Simulation summary

Task: estimate the r2SCAN result for tetragonal Hg₂PbSiP₄ (I-4, no. 82).
Answer: V/N 24.0 Å^3/atom

Q: What does GFN1-xTB (tight binding) give for tetragonal Nb₈Re (I4/mmm, no. 139) (at 8 GPa)?
A: The V/N is 17.3 Å^3/atom.

Q: What does SevenNet-0 (machine-learned potential) give for Zr2AgNi3In2 (P-4m2) (remark: doubtful: it relaxed to a cell whose proportions differ from the given one's by over 8%)?
A: The V/N is 16.8 Å^3/atom.

Q: What does SevenNet-l3i5 (machine-learned potential) give for orthorhombic BaGa₄O₇ (Pmn2₁, no. 31) (+0.5% biaxial strain in the (001) plane)?
A: The V/N is 15.2 Å^3/atom.

Task: estimate the r2SCAN result for monoclinic Sn₈Ge₃Pb₅ (Pm, no. 6).
Answer: V/N 34.9 Å^3/atom

Q: What does r2SCAN+D3(BJ) give for tetragonal CuSn₂O₃ (P4mm, no. 99) (+0.75% uniaxial strain along [110])?
A: The V/N is 16.0 Å^3/atom.

Task: estimate the HSE06 result for cubic Sr₃SiS (Pm-3m, no. 221).
Answer: V/N 34.6 Å^3/atom

Q: What does PBEsol give for face-centered cubic Ir (-1.5% biaxial strain in the (110) plane)?
A: The V/N is 13.8 Å^3/atom.
In the lab, unstrained Ir (Fm-3m) shows a volume of 14.15 Å³/atom (diffraction).

Q: What does HSE06 give for NaBaTiBiO6 (F-43m) (-1% biaxial strain in the (001) plane)?
A: The V/N is 12.9 Å^3/atom.

Task: estimate the PBEsol result for rhombohedral ordered Hg₀.₄Zn₀.₆Se₀.₈Te₀.₂ (R3m, no. 160) (at 4 GPa).
Answer: V/N 24.5 Å^3/atom

Task: estimate the r2SCAN+D3(BJ) result for bcc Ar (at 4 GPa).
Answer: V/N 26.2 Å^3/atom

Task: estimate the r2SCAN result for rhombohedral LaPt₄ZnGa₂ (R-3m, no. 166).
Answer: V/N 17.7 Å^3/atom